Pb₄SnS₄Se in R3m, No. 160 | r2SCAN | volume 26.8 Å³/atom
WV₂TaC₄ in Pmm2, No. 25 | r2SCAN | volume 9.9 Å³/atom
WZnAl₂ in I4̄m2, No. 119 | LAK | volume 14.8 Å³/atom
Ca₂SnBi in P4/mmm, No. 123 | PET-OMat-S (machine-learned potential) | volume 29.8 Å³/atom
V₂Mn in I4/mmm, No. 139 | r2SCAN+rVV10 | volume 12.1 Å³/atom
Ag₂GeMoN₄ in I4̄, No. 82 | r2SCAN+rVV10 | volume 13.5 Å³/atom
Ni₃Zn in P4/mmm, No. 123 | r2SCAN | volume 11.1 Å³/atom
MgAgP in P4/nmm, No. 129 | vdW-DF2 | volume 19.5 Å³/atom
MgZn₄SSe₄ in I4̄m2, No. 119, +1% [001] uniaxial strain | vdW-DF3-opt2 | volume 22.8 Å³/atom
Ca₃Ag₂Ga in P4/mmm, No. 123 | PBEsol | volume 23.9 Å³/atom
Ti₃AlB in Pm3̄m, No. 221 | HSE06 | volume 15.2 Å³/atom
inverse perovskite Ce₃InN | MACE-MPA-0 (machine-learned potential) | volume 23.8 Å³/atom
anti-Ruddlesden-Popper Ca₄Sb₂O in I4/mmm, No. 139 | r2SCAN | volume 25.7 Å³/atom; vs experiment: volume 25.53 Å³/atom (diffraction)
BaAgIn₆ in P4/mmm, No. 123 | optB88-vdW | volume 28.5 Å³/atom
AgCu₃ in Pmmm, No. 47 | LDA | volume 12.2 Å³/atom
Rb₄HCl₃ in Cmmm, No. 65, at 6 GPa | r2SCAN | volume 27.3 Å³/atom